First-principles data

Zn3HgBeS3Te2 in #8 by optPBE-vdW → cell volume per atom 23.8 A^3/atom
Cs2K2BeBi2 in R3m by PBEsol → polycrystalline P-wave velocity 2.073 km/s, speed of sound (shear waves, polycrystal) 1.057 km/s, Debye temperature (elastic) 98.17 K
ordered Ga0.875Al0.125S in #156, uniaxially strained by +0.5% along [11-20] by rVV10 (remark: without LO-TO splitting) → highest Γ-point phonon frequency 434 cm^-1
Cd4HgSe5 in R3m by MACE-MPA-0+D3(BJ) (machine-learned potential) → heat of formation -0.50 eV atom⁻¹
cadmium sulphide in #186 by r2SCAN → cell volume per atom 25.4 A^3/atom; vs experimental value: CdS (F-43m): volume 24.81 Å³/atom (diffraction)
MoNbSi2 in #156 by PBEsol → heat of formation -0.38 eV atom⁻¹
Ca4TeSeF4 in #65, under biaxial strain of +1% in the (001) plane by PET-OMAD-S (machine-learned potential) → strain energy per atom 1.034 meV per atom, avg. in-plane stress (+ = tension) 0.832 GPa
FeTi2Hf in #71 by r2SCAN → theoretical band gap 0.00 eV